Cu3 V2 Zn1 in P4/mmm | PET-OMAD-S (machine-learned potential) | incompressibility 156 GPa
ordered CdCl1.5Br0.5 in Pmm2 | rVV10 | G_Hill 8.77 GPa | Young's modulus (Voigt–Reuss–Hill average) 23.50 GPa | Voigt-Reuss-Hill Poisson ratio ν_VRH 0.340
C1 Fe1 Mg1 Ni2 in P4/mmm, uniaxial strain ε = -0.5% along [100] | MS-PBEl | theoretical Eg 0.00 eV
Sc2 Zn6 Zr1 in P6/mmm | WC | electronic DOS in a window of about ±0.2 eV centered on the Fermi energy 0.768 states/eV per atom
S3 Sn2 in C2/m | HSEsol | electronic DOS in a window of about ±0.4 eV centered on the Fermi energy 0.339 states/eV per atom
Al1 Cl6 Na1 Rb2 in Fm-3m | PET-OMat-S+D3(BJ) (machine-learned potential) | volume per atom 25.7 Å³/atom
In1 O6 Sc1 Sn1 Sr1 in R3 | GGA-PBEsol | softest optical mode frequency at q = 0 (negative if unstable) 120.5 1/cm | orientationally averaged electronic relative permittivity εr,∞ 4.487 | directionally averaged long-wavelength refractive index 2.118 | linear birefringence (e-ray index minus o-ray index) -0.076
TiTa2Sb in Ama2 | GGA-PBEsol | G_Hill 42.29 GPa | Young's modulus (Voigt–Reuss–Hill average) 117.5 GPa | Voigt-Reuss-Hill Poisson ratio ν_VRH 0.389 | vL (polycrystal) 4.313 km s⁻¹ | transverse wave speed cT in a polycrystalline solid 1.841 km s⁻¹ | θD^el 237.8 K
ordered HgS0.25Te0.75 in P3m1 | r²SCAN | volume per atom 33.1 Å³/atom
Mo4 Nb1 Ru1 in P3m1 | PET-MAD-S 1.6 (machine-learned potential) | formation enthalpy -0.04 eV per atom
ordered Si0.5Sn0.5 in R-3m | LDA | softest optical mode frequency at q = 0 (negative if unstable) 32.56 1/cm
Zn2YSi2 in P4/mmm | r²SCAN | volume per atom 17.3 Å³/atom
Al3 Cu1 Rh2 W2 in P4mm | PET-MAD-S 1.6 (machine-learned potential) | incompressibility 183 GPa
Mg2Zn2S3Te in R3m, +0.75% biaxial strain in the (0001) plane | GGA-PBEsol (remark: without LO-TO splitting) | highest optical phonon frequency at Γ 387 1/cm
Al1 As1 Ga3 N3 in P3m1, [1-100]–[11-20] shear strain: +3.6% | GGA-PBEsol (remark: doubtful) | energy difference ΔE with respect to the unstrained lattice 4.519 meV per atom
Au1 In1 Sb2 in Cmmm | PET-MAD-S 1.6 (machine-learned potential) | formation enthalpy -0.05 eV per atom
Al1 Ge1 O8 Sc3 in Cm | GGA-PBEsol | volume per atom 11.2 Å³/atom
monoclinic ZrO2 in P21/c | PET-OMAD-S (machine-learned potential) | orientation-averaged phonon thermal conductivity at room temperature 9.057 W m-1 K-1 | average κL at room temperature (isotopically pure) 9.146 W m-1 K-1; vs lab value: thermal conductivity 7.1 W/(m K) (monoclinic, ceramic, 298 K)
Zr5Ga in P4/mmm | MACE-MPA-0 (machine-learned potential) | elastic stiffness coefficient c44 49.98 GPa | Voigt-Reuss-Hill Poisson ratio ν_VRH 0.385 | vL (polycrystal) 4.369 km s⁻¹ | transverse wave speed cT in a polycrystalline solid 1.886 km s⁻¹ | θD^el 226.9 K
zincblende ZnSe in F-43m, uniaxial strain ε = +1% along [110] | r²SCAN | theoretical direct gap Eg,dir 1.829 eV; vs lab value: unstrained ZnSe (cubic, F-43m): band gap 2.67 eV (300 K)
Al4 Cu1 Ni1 Pt2 in Cmmm | GGA-PBEsol (remark: without LO-TO splitting) | highest optical phonon frequency at Γ 371 1/cm
Nb4B2SnP in P-6m2 | rSCAN (remark: doubtful: it includes the strain energy of another functional's geometry) | formation enthalpy -0.71 eV per atom
RbAuSe in Cmcm | GGA-PBEsol | volume per atom 31.9 Å³/atom; vs lab value: volume 31.76 Å³/atom (diffraction)
Ag2 Br6 Ca1 Pb1 in R3 | LDA | theoretical direct gap Eg,dir 2.228 eV
O4 Si1 Zn2 in I-42m | vdW-DF | mh* (harmonic average over directions) 1.880 mₑ | G_Hill 34.79 GPa | Young's modulus (Voigt–Reuss–Hill average) 93.07 GPa | elastic stiffness coefficient c11 138.3 GPa | elastic stiffness coefficient c12 85.62 GPa
CaBiN in Pmmn | PET-OMAD-S (machine-learned potential) | volume per atom 20.9 Å³/atom
Cu1 Hf1 Pd1 Pt1 in I-4m2, +0.8% biaxial strain parallel to (001) | r²SCAN | a-axis lattice constant 4.018 Å | lattice constant c 7.665 Å | volumetric mass density 14.59 g/cm^3 | average nearest-neighbour interatomic distance 2.776 Å | shortest bond length from Pt to its first coordination sphere 2.776 Å | longest Pt–X distance (X = first-shell neighbor) 2.841 Å
Hg5S2Se3 in R3m, on the lattice of Cd5S2Se3 | TASK | theoretical Eg 0.00 eV
Zr3AgZn2 in P4/mmm, -0.8% biaxial strain in the (001) plane | r²SCAN | out-of-plane strain normal to (001) 1.264 %
Co1 Mg1 Sb1 in F-43m | PET-OMat-S (machine-learned potential) | incompressibility 87 GPa
C1 I2 N2 Sr2 in C2/m, using the Ba2CN2I2 cell parameters | PBE0 | theoretical Eg 5.12 eV
Ag5 Pt1 in P-6m2 | LDA | formation enthalpy -0.01 eV per atom